Computed values

DFT-r2SCAN run on Ca5Sb3F (space group Pnma) finished: atomic volume = 27.9 Å3/atom
r2SCAN+D4 run on Sc1 Te2 (space group P-3m1) finished: atomic volume = 30.5 Å3/atom
DFT-PBE run on C15 PrMg2 finished: atomic volume = 27.6 Å3/atom [measured: volume = 27.33 Å³/atom (diffraction)]
DFT-r2SCAN run on La4CO4 (space group R-3m) finished: atomic volume = 17.8 Å3/atom
r2SCAN+rVV10 run on Bi2 Cs1 Sb3 Ti3 (space group P63/mmc) finished: atomic volume = 29.2 Å3/atom
DFT-r2SCAN run on LaPtGe3 (space group I4mm) finished: atomic volume = 20.3 Å3/atom
DFT-PBE run on Ba1 Ge1 Li1 Ni1 (space group P21/m) finished: atomic volume = 23.4 Å3/atom
DFT-r2SCAN run on S5 Zn6 (space group I-4m2) finished: atomic volume = 20.9 Å3/atom
r2SCAN+rVV10 run on Ba1 Mg2 Pt1 (space group Cmcm) finished: atomic volume = 26.4 Å3/atom
DFT-r2SCAN run on Ac1 P1 Pt1 (space group P63/mmc) finished: atomic volume = 22.8 Å3/atom
DFT-r2SCAN run on CsAc2Ag5Au (space group P-6m2) finished: atomic volume = 29.9 Å3/atom
DFT-r2SCAN run on monoclinic scandium oxyfluoride finished: atomic volume = 11.4 Å3/atom [measured: volume = 11.46 Å³/atom (diffraction)]